Calculations on hcp copper in P6<sub>3</sub>/mmc, no. 194 (+1% biaxial strain in the (11-20) plane) with DFT-PBEsol yield a volume of 11.4 Å³/atom. As measured, unstrained Cu (Fm-3m) has a volume of 11.81 Å³/atom (diffraction).
With PBE+U, we obtain for orthorhombic V<sub>2</sub>AgO<sub>4</sub> in Pmma, no. 51 a volume of 14.4 Å³/atom.
With DFT-PBEsol, we obtain for tetragonal LaYAu<sub>2</sub>Bi<sub>4</sub> in P4mm, no. 99 a volume of 26.1 Å³/atom.
Calculations on tetragonal Sr<sub>2</sub>TiNbO<sub>6</sub> in P4/mmm, no. 123 with DFT-PBE yield a volume of 12.9 Å³/atom.
With DFT-PBE, we obtain for hexagonal HfVAlC in P-6m2, no. 187 (P3m1 order with 0% unlike pairs) a volume of 14.5 Å³/atom.
Calculations on wolframite-type zinc tungstate (+1.5% uniaxial strain along [100]) with DFT-PBEsol yield a volume of 11.0 Å³/atom. In the lab, unstrained ZnWO4 (P2/c) shows a volume of 11.03 Å³/atom (diffraction).
With r²SCAN+rVV10, we obtain for fcc molybdenum a volume of 15.8 Å³/atom. Experiment gives Mo (Im-3m) a volume of 15.59 Å³/atom (diffraction).
Calculations on orthorhombic ordered Ba<sub>0.5</sub>Ca<sub>0.5</sub>ZrO<sub>3</sub> in Pmm2, no. 25 with DFT-PBEsol yield a volume of 14.3 Å³/atom.